First-principles data

| crystal | space group | system | method | remark | result | experiment |
|---|---|---|---|---|---|---|
| WMo3S8 | Pmm2 | - | rev-vdW-DF2 | - | heat of formation -1.02 eV/atom | - |
| O3-nickel(IV) oxide | - | starting from the R3̄m structure | DFT (LDA) | - | mean atomic volume 10.3 Å³ per atom | - |
| paraelectric CDP | - | - | DFT (PBE) | - | distance from oxygen to the closest atom in its first coordination shell 1.021 Å; longest O bond length in the first coordination shell 1.537 Å | - |
| CsBa₂Co₂F₉ | R3m, #160 | - | DFT (r2SCAN) | - | largest on-site spin moment 2.740 μB | - |
| TaMo₂W₄Al | P4/mmm, #123 | - | DFT (PBE) | - | mean atomic volume 16.2 Å³ per atom | - |
| MoTiSe₃Te | P2₁/m, #11 | -0.5% strain applied along the [100] axis | DFT (LDA) | - | near-Fermi-level density of states (DOS, window half-width ≈ 0.4 eV) 0.356 states/eV per atom; elastic strain energy 0.195 meV/atom; tension-positive uniaxial stress -0.694 GPa | - |
| Cs₃BrI₂ | C2/m, #12 | - | DFT (PBEsol) | - | mean atomic volume 43.5 Å³ per atom | - |
| wurtzite cadmium(II) telluride | P6₃mc, #186 | -1% strain applied along the [11̄00] axis | DFT (PBEsol) | - | mean atomic volume 33.8 Å³ per atom | unstrained CdTe (F-43m): volume = 34.01 Å³/atom (diffraction) |
| α-yttrium trialuminide | - | ε_biax = -3.6% in the (0001) plane, all other strains zero | DFT (LDA) | - | calculated band gap Eg 0.00 eV | - |
| NbZrO₄ | P4̄m2, #115 | - | MACE-MPA-0 (machine-learned potential) | - | elastic modulus C11 314.8 GPa; elastic modulus C12 225.0 GPa; elastic modulus C13 83.54 GPa; elastic modulus C33 280.6 GPa; elastic modulus C44 -35.87 GPa | - |
| GaAlN₂ | P3m1, #156 | - | RPBE | - | energy difference ΔE with respect to the Pmn21 phase 5.13 meV/atom | - |
| KLaSn2O6 | P4/mmm | at 2.5 GPa | DFT (r2SCAN) | - | (V − V0)/V0 -1.426 % | - |
| TaNb₂C₃ | C2/m, #12 | - | r2SCAN+rVV10 | - | near-Fermi-level density of states (DOS, window half-width ≈ 0.4 eV) 0.396 states/eV per atom | - |
| NbRuB | P6̄2m, #189 | - | PW91 | - | near-Fermi-level density of states (DOS, window half-width ≈ 0.2 eV) 0.650 states/eV per atom | - |
| PtNi₂ | P2/m, #10 | +1% (001) biaxial strain | DFT (PBEsol) | - | longest Ni bond length in the first coordination shell 2.748 Å; lattice strain perpendicular to the (001) planes -0.704 % | - |
| Y₂Sc₃Al₂InN₈ | Pmm2, #25 | - | DFT (r2SCAN) | - | longest Y bond length in the first coordination shell 2.480 Å | - |
| MgZn₃O₄ | P3m1, #156 | +0.5% (0001) biaxial strain | DFT (r2SCAN) | - | mean atomic volume 11.9 Å³ per atom | - |
| K₃LaI₆ | Fm3̄m, #225 | - | SevenNet-0 (machine-learned potential) | - | softest optical mode frequency at q = 0 (negative if unstable) -31.51 1/cm | - |
| SiC | P3m1 | at 1.5 GPa | GFN1-xTB (tight binding) | - | mean atomic volume 11.2 Å³ per atom | SiC (27-layer polytype, R3m) at ambient pressure: volume = 10.34 Å³/atom (diffraction) |
| Ni₂H | R3̄m, #166 | - | DFT (PBE) | - | magnetization M 0.14 μB per atom | - |
| CuAg3O2 | R-3m | - | DFT (PBE) | - | mean atomic volume 17.2 Å³ per atom | - |
| rhombohedral germanium monoselenide | - | +1% (0001) biaxial strain | PET-MAD-S 1.6 (machine-learned potential) | doubtful: it relaxed to a cell whose proportions differ from the given one's by over 8% | softest optical mode frequency at q = 0 (negative if unstable) 118.8 1/cm | - |
| Ti (titanium) | P6/mmm, #191 | - | EAM (force field) | - | mean atomic volume 18.1 Å³ per atom | Ti (P63/mmc): volume = 17.66 Å³/atom (diffraction) |
| CrMoN₂ | P3̄m1, #164 | +2% (0001) biaxial strain | PW91 | - | calculated band gap Eg 0.00 eV | - |